First-principles data

Ba-Mg-In-Ga compound Ba₃Mg₃In₂Ga [P-62m] by PBEsol => atomic volume 31.1 Å³/atom
barium strontium hafnium sulfide BaSrHfS₄ [Cmmm], +0.5% biaxial strain in the (001) plane by PET-MAD-S 1.6 (machine-learned potential) => atomic volume 26.9 Å³/atom
PdO₂F₂ [P-1], at 0.5 GPa by SevenNet-0+D3(BJ) (machine-learned potential) => atomic volume 12.2 Å³/atom
Ti-Mn-Pd compound Ti₃Mn₂Pd [P4/mmm] by MACE-MPA-0 (machine-learned potential) => atomic volume 13.9 Å³/atom
NaCl-type lanthanum monosulfide by vdW-DF3-opt1 => atomic volume 24.7 Å³/atom; vs observed: volume = 24.24 Å³/atom (diffraction)
Mg-Ta-Ru-Cu compound MgTaRuCu [P4₂22] by PBEsol => atomic volume 15.0 Å³/atom
Ca₃CuN₂O [P4/mmm], +3% uniaxial strain along [001] by LDA => atomic volume 14.4 Å³/atom
CuAl [Cmcm] by SG4 => atomic volume 13.3 Å³/atom; vs observed: CuAl (C2/m): volume = 14.03 Å³/atom (diffraction)
lanthanum ruthenium silicide LaRuSi₂ [Cmcm] by r2SCAN => atomic volume 19.2 Å³/atom
magnesium lithium tin sulfide MgLi₂SnS₄ [I-42m] by r2SCAN-L => atomic volume 21.7 Å³/atom
vanadium selenide V₅Se₄ [I4/m], at 8 GPa by PET-OMat-S (machine-learned potential) => atomic volume 15.0 Å³/atom
vanadium iridium silicide VIrSi [P-62m] by MACE-MPA-0 (machine-learned potential) => atomic volume 13.7 Å³/atom
Pt12CuNi2 [I4/m] by EAM (force field) => atomic volume 14.1 Å³/atom
Zr-Fe-Co compound ZrFeCo₄ [F-43m] by PET-OMat-S (machine-learned potential) => atomic volume 12.9 Å³/atom
hafnium diarsenide [Pnma] by OFR2 => atomic volume 18.4 Å³/atom
Pb5Sn3 [P4/mmm] by PBEsol => atomic volume 28.7 Å³/atom
C₆H₆B₂F₂O₄ [P-1] by r2SCAN+D3(BJ) => atomic volume 9.0 Å³/atom; vs observed: volume = 9.34 Å³/atom (100 K, diffraction)
pentafluorophenylsilver [Cmcm] by rev-vdW-DF2 => atomic volume 12.9 Å³/atom; vs observed: volume = 13.15 Å³/atom (173 K, diffraction)
SrMoWS6 [C2/m] by HSE06 => atomic volume 23.6 Å³/atom
SrHfTeO6 [P312] by MACE-MPA-0 (machine-learned potential) => atomic volume 15.3 Å³/atom
cubic germanium monosulfide [Fm-3m] by r2SCAN => atomic volume 19.5 Å³/atom; vs observed: GeS (Pnma): volume = 20.48 Å³/atom (diffraction)
ordered Hg₀.₄Zn₀.₆Te [I-4m2], -1.5% biaxial strain in the (001) plane by PBEsol => atomic volume 30.2 Å³/atom
CrV2CN2 [Fmmm], +1% biaxial strain in the (001) plane by r2SCAN (remark: doubtful) => atomic volume 9.0 Å³/atom
TaCr2B4 [Immm] by MACE-MPA-0 (machine-learned potential) => atomic volume 8.8 Å³/atom
R-phase NiTi [P-3], +1% biaxial strain in the (0001) plane by MEAM (force field) (remark: doubtful) => atomic volume 13.7 Å³/atom; vs observed: unstrained NiTi (P-3): volume = 13.66 Å³/atom (diffraction)
Li₂CdSiSe₄ [I-42m] by optB86b-vdW+U => atomic volume 24.0 Å³/atom
C₄H₁₂F₄O₂Se₂Sn₂ [P-1] by r2SCAN+D3(BJ) => atomic volume 11.8 Å³/atom
C2N2Se [Cmce], at 4 GPa by HSE06+D3(BJ) => atomic volume 16.5 Å³/atom; vs observed: C2N2Se (Pbca) at ambient pressure: volume = 18.94 Å³/atom (200 K, diffraction)
tungsten vanadium chromium nitride WV₂CrN₄ [Cmmm] by PBEsol => atomic volume 8.9 Å³/atom
Ag-Ni-Au compound Ag₂NiAu [P4/mmm] by TPSS => atomic volume 15.4 Å³/atom
C₈H₁₂Cl₄N₄O₂V₂ [P-1], at 0.5 GPa by r2SCAN+D3(BJ) => atomic volume 12.3 Å³/atom; vs observed: C8H12Cl4N4O2V2 (P-1) at ambient pressure: volume = 13.76 Å³/atom (120 K, diffraction)
vanadium digermanide [P6₂22], +3.6% biaxial strain in the (11-20) plane by PBEsol => atomic volume 15.1 Å³/atom